LiCaVO4 (No. 24), gap: own, wavelength: 589, thickness: 500; r²SCAN+U with independent particles and r²SCAN+U's gap; IPA optical dielectric constant: 4.11
NiScV2O8 (P-1); r²SCAN+U (remark: the magnetic order is undecided); net magnetic moment μ: 0.00 μB/atom
SrNi2Si (Pmmn); PBE; ρ: 5.15 g/cm³; energy relative to the most stable decomposition products: -82 meV per atom; atomisation energy per atom: 4.43 eV/atom; electronic density of states at the Fermi level N(E_F): 0.38 per eV per atom
YCu2Si2 (No. 139); r2SCAN; volume: 15.6 Å^3/atom
RbAg2NbSe4 (C2/m); r2SCAN; formation energy: -0.77 eV/atom
Pa2Re (P6/mmm); PBE; net magnetic moment μ: 0.00 μB/atom
Rb2KTaSe4 (C2/c); r2SCAN; volume: 38.6 Å^3/atom
Nb4O9I2 (No. 44); HSE06; computed E_gap: 1.91 eV
Ba2PdH4 (P21/m); r2SCAN; formation energy: -0.59 eV/atom
Ba2CaMoO6 (Fm-3m); r²SCAN+rVV10; volume: 14.6 Å^3/atom [experimental value: volume = 14.71 Å³/atom (diffraction)]
Li3Tc3Ir4Ag2 (No. 187); r2SCAN; ρ: 12.41 g/cm³; atomisation energy per atom: 4.98 eV/atom; electronic density of states at the Fermi level N(E_F): 0.62 per eV per atom
Ba2TaMoO6 (No. 225); PBE+U (remark: without LO-TO splitting); highest Γ-point phonon frequency: 782 cm-1